Calculated properties

Within HSE06@PBE, the (0001) surface of layered hexagonal AlN (P63/mmc) (10.5 Å film) is found to have a computed bandgap energy of 4.49 eV. As measured, bulk AlN (P63mc) has a band gap of 6.19 eV (7 K). Within DFT (LDA), a (110)-oriented surface of tetragonal RbCsFCl (P4mm) (6.3 Å thick film) is found to have a computed bandgap energy of 4.66 eV. A (112̄0)-oriented surface of CuPt-type In₀.₅Ga₀.₅P (6.0 Å thick film) was studied in DFT-PBEsol, where its computed bandgap energy equals 0.44 eV. As measured, bulk In0.5Ga0.5P (CuPt-ordered, R3m) has a band gap of 1.8 eV (298 K, approximate, spontaneously ordered sample). In3Ga5P6AsSb (Cm) was studied in DFT-PBE, where its computed bandgap energy equals 0.00 eV. Within GW (G0W0 from LDA), CuAgO (Cmme) is found to have a computed bandgap energy of 0.87 eV. Within RPBE, triclinic Nb₂Ta₄CN₂ (P1) is found to have a computed bandgap energy of 0.00 eV. Within DFT-PBE, a (001)-oriented surface of monoclinic PdSeS (P2₁/c) (5.6 Å thick film) is found to have a computed bandgap energy of 0.00 eV. In experiments on bulk PdSeS (alloy, Pbca), the band gap is 0.65 eV. Within DFT-PBE, orthorhombic MoTaZr (Cmmm) is found to have a computed bandgap energy of 0.00 eV. A (010)-oriented surface of orthorhombic TlRbTe (Pnma) (10.2 Å thick film) was studied in HSE06@PBE, where its computed bandgap energy equals 1.83 eV. Within DFT-PBE, rhombohedral SnCdO₃ is found to have a computed bandgap energy of 1.18 eV. Experiment gives it a band gap of 3.07 eV (ilmenite). Within HSEsol, hexagonal BeNaAs (P6₃/mmc) is found to have a computed bandgap energy of 2.01 eV. A (100)-oriented surface of theta-Al₂O₃ (5.8 Å thick film) was studied in HSE06@PBE, where its computed bandgap energy equals 6.04 eV. In the lab, bulk Al2O3 (θ, C2/m) shows a band gap of 7.4 eV. A (100)-oriented surface of orthorhombic PdCoGe₂ (Pmn2₁) (5.1 Å thick film) was studied in DFT-PBEsol, where its computed bandgap energy equals 0.00 eV. Within DFT (LDA), a (100)-oriented surface of tetragonal TiSrO₃ (11.0 Å thick film) is found to have a computed bandgap energy of 2.51 eV. When bulk TiSrO3 (perovskite, I4/mcm) is measured, the band gap is 3.22 eV (single crystal, 8 K, photoluminescence). A film, in (100) orientation, of Cu₂ThGe₂ (about 8 Å thick, orientation given in the ordered crystal's axes, with silver in place of the outermost copper) was studied in r²SCAN+SOC, where its computed bandgap energy equals 0.00 eV. Within vdW-DF-cx, a (010)-oriented surface of sinoite (Si₂N₂O) (11.1 Å thick film) is found to have a computed bandgap energy of 2.97 eV. A (112̄0)-oriented surface of InTlS₂-III (3.8 Å thick film) was studied in DFT (LDA), where its computed bandgap energy equals 1.89 eV. Experimentally, bulk InTlS2 (C2/c) has a band gap of 2.2 eV (indirect). Within hybrid DFT (HSE06), a (112̄0)-oriented surface of trigonal CrAgTe₂ (P3̄m1) (4.2 Å thick film) is found to have a computed bandgap energy of 0.00 eV. A (101̄0)-oriented surface of trigonal ZrLi₂F₆ (17.2 Å thick film) was studied in DFT-PBEsol, where its computed bandgap energy equals 6.77 eV. A (112̄0)-oriented surface of trigonal AlGa₂Sb₃ (P3m1) (8.8 Å thick film) was studied in HSE06@PBE, where its computed bandgap energy equals 1.22 eV. A 2D sheet of orthorhombic ZrTe₅ (Cmcm) (1-layer) was studied in PBE+D3(BJ), where its computed bandgap energy equals 0.00 eV. Measurements on ZrTe5 (Cmcm) find a band gap of 0.08 eV (monolayer, 2D topological insulator gap, at surface step edge). A (010)-oriented surface of orthorhombic ordered Zr₀.₅Ti₀.₅Ge (Amm2) (5.8 Å thick film) was studied in DFT-PBEsol, where its computed bandgap energy equals 0.00 eV. A (101)-oriented surface of tetragonal ZnNa₂ (I4/mcm) (6.7 Å thick film) was studied in DFT (r2SCAN), where its computed bandgap energy equals 0.00 eV. Within HSE06@PBE, zircon-type BTaO₄ is found to have a computed bandgap energy of 5.61 eV.